Calculated properties

formula	space group	case	theory	remark	result	lab value
CuIn2PSe2	I-4m2	at 4 GPa	SCAN+rVV10	-	calculated smallest direct gap 0.273 eV	-
ringwoodite (dimagnesium silicate)	-	-	r2SCAN+D3(BJ)	without LO-TO splitting	highest zone-center phonon 842 cm⁻¹	highest zone-centre phonon 837 cm⁻¹ (spinel, powder, micro-Raman)
V2Nb2Ta2AsP5	Cm, #8	-	SevenNet-0 (machine-learned potential)	-	transverse speed of sound in a polycrystal 2.788 km/s; elastic Debye temperature 373.7 K	-
silver zinc phosphate (AgZnPO4)	I-4, #82	+0.8% equibiaxial strain in (001)	r2SCAN meta-GGA	-	lowest optical phonon at the zone centre (negative if imaginary) 75.30 cm⁻¹; mean electronic relative permittivity 2.904; long-wavelength refractive index (mean over directions) 1.704; birefringence (extraordinary less ordinary index) -0.017	-
AlB2N2P	I-4m2, #119	-	DFT (PBEsol)	-	hole mass (harmonic mean over directions) 0.369 m_e; shear modulus (Hill average) 166.3 GPa; Young's modulus (Hill average) 397.5 GPa; elastic constant C11 472.3 GPa; elastic constant C12 33.67 GPa	-
Mo2TiNbSi4	Pm, #6	-	r2SCAN meta-GGA	-	mean distance from the Nb site to its 7 nearest neighbours 2.634 Å	-
CrNb3C4	Pm-3m, #221	-	LAK	-	magnetic moment 0.3 μB per atom	-
KRbTe	P4/nmm, #129	-	r2SCAN meta-GGA	-	volume 45 Å³ per atom	-
TiSi3C4	P3m1, #156	under uniaxial strain of +0.8% in the [1-100] direction	GAM	-	volume 11 Å³ per atom	-
AgLi3Sr4As4	Imm2, #44	-	PET-MAD-S 1.6 (machine-learned potential)	-	elastic Debye temperature 319.8 K	-
CdBaOS	P6_3mc, #186	-	r2SCAN+D3(BJ)-ATM	-	volume 24 Å³ per atom	-
Ag3GeS4	I-42m, #121	-	r2SCAN+SOC	-	density of states within about 0.2 eV of the Fermi level 0.718 states/eV per atom	-